- Fe6Sn2GeSi3 (P-6m2): PET-OMat-S (machine-learned potential) formation energy -0.16 eV per atom
- BaCaZr2O6 (I-42m): r2SCAN volume 14.0 Å³ per atom
- Nb8C3N3 (C222): LDA density of states within about 0.4 eV of the Fermi level 0.447 states/eV per atom, energy of mixing from Nb4N3 and Nb4C3 in the I4/mmm structure 8.148 meV/atom
- BiSb3S3Te3 (#8): r2SCAN+D3(BJ) lattice constant a 20.05 Å, lattice constant b 4.121 Å, lattice constant c 7.143 Å, density 5.982 g/cm³, mean distance to the nearest neighbour 2.808 Å, β of the conventional cell 97.77 °
- CrTiP (10-10) surface (#189), thickness t = 11.0 Å: LDA (remark: doubtful) density of states within about 0.2 eV of the Fermi level 0.782 states/eV per atom
- ordered Sn0.25Si0.75 (#10): r2SCAN lattice constant a 5.720 Å, lattice constant b 4.038 Å, lattice constant c 8.067 Å, density 3.618 g/cm³, mean distance to the nearest neighbour 2.418 Å, β of the conventional cell 90.24 °
- KLuF4 (R-3m): PBE (remark: doubtful) lowest optical phonon at the zone centre (negative if imaginary) 86.22 cm⁻¹
- ordered Bi2Se0.5S2.5 (#6), 2D sheet, 2 layers thick: revPBE+D3 (remark: doubtful) ionization energy 5.69 eV
- FeB-type TiSi (Pnma), (100) surface, 6.5 Å film: BLYP work function 2.54 eV
- SnSi2Ge3 (P3m1), (11-20) surface, 6.1 Å film, hydrogen-capped: PBEsol electron affinity 3.29 eV
- antifluorite potassium sulfide: MACE-MPA-0 (machine-learned potential) volume 34.9 Å³ per atom; vs experiment: volume = 33.65 Å³/atom (diffraction)
- Al2GaIn3As6 (#6): revPBE+D3(BJ) electron effective mass 0.03 electron masses
- Ir3Pt (P63/mmc): PBEsol volume 14.4 Å³ per atom
- B6N3AsP2 (#157): GFN1-xTB (tight binding) electron effective mass 0.65 electron masses
- ordered Ge0.25Si0.75O2 (010) surface (#71), thickness t = 9.0 Å: HSE06@PBE ionization energy 9.14 eV
- YTaO4 (P21), (100) surface, 10.3 Å film: RPBE computed smallest direct gap 3.086 eV; vs experiment: bulk YTaO4 (C2/c): optical gap = 5.0 eV (single crystal, absorption edge from Tauc plots of polarized transmittance)
- NiRuSi4 (#123): PBE lattice constant a 3.872 Å, lattice constant c 5.704 Å
- Al4PN3, 2D sheet: revTPSS (remark: doubtful: it includes the strain energy of another functional's geometry) energy of mixing from AlN and AlP as such sheets 176.0 meV/atom
- ordered Ta0.5Nb0.5N (11-20) surface (#187), thickness t = 8.9 Å: PBE mean distance to the nearest neighbour 2.117 Å, distance between the film's outermost nuclei 7.419 Å, shortest distance between two atoms 2.012 Å
- 4H-Au (P63/mmc), (0001) surface, 4.8 Å film: PBEsol work function 5.53 eV; vs experiment: Au (Fm-3m): work function = 5.1 eV (photoelectric)
- WC-type niobium nitride (#187), O-for-N substitution, 1 in every 18 substituted: rev-vdW-DF2 density of states within about 0.4 eV of the Fermi level 0.093 states/eV per atom
- CuSc2S3Se (#187), Sb-for-Se substitution, 1 in every 4 substituted: LDA (remark: doubtful: it includes the strain energy of another functional's geometry) substitution energy 2.71 eV
- PtTe (10-10) surface (#194), thickness t = 14.6 Å: PBEsol mean distance to the nearest neighbour 2.766 Å, distance between the film's outermost nuclei 13.14 Å, shortest distance between two atoms 2.751 Å
- Mn4Sb3As (P-6m2): PBEsol magnetic moment 1.57 μB per atom
- CoIr (P4/mmm): r2SCAN (remark: doubtful) volume 13.0 Å³ per atom
- wurtzite aluminum arsenide (10-10) surface (#186), thickness t = 17.4 Å: PBEsol electron affinity 3.88 eV; vs experiment: AlAs (F-43m): electron affinity = 3.5 eV (approximate value)
- rocksalt lead telluride (001) surface (#225), thickness t = 6.4 Å: LAK (remark: doubtful: it includes the strain energy of another functional's geometry) surface energy 0.13 J/m²
- ScAlO3 (scandium aluminate) (#160), (11-20) slab, thickness t = 8.0 Å: PBEsol mean distance to the nearest neighbour 1.871 Å, distance between the film's outermost nuclei 7.686 Å, shortest distance between two atoms 1.751 Å
- ordered Hf0.5Zr0.5O2 (100) surface (#119), thickness t = 6.0 Å: PBEsol ionization energy 6.50 eV
- Ni3Al4 (P-1), neutral Ni vacancy (8-fold site), 35-atom cell: r2SCAN density of states within about 0.4 eV of the Fermi level 0.471 states/eV per atom
- hexagonal close-packed ruthenium (0001) surface, thickness t = 12.7 Å: PBE (remark: doubtful: it includes the strain energy of another functional's geometry) surface energy 2.60 J/m²
- SiS2 (P21/c): HSE06 computed smallest direct gap 4.173 eV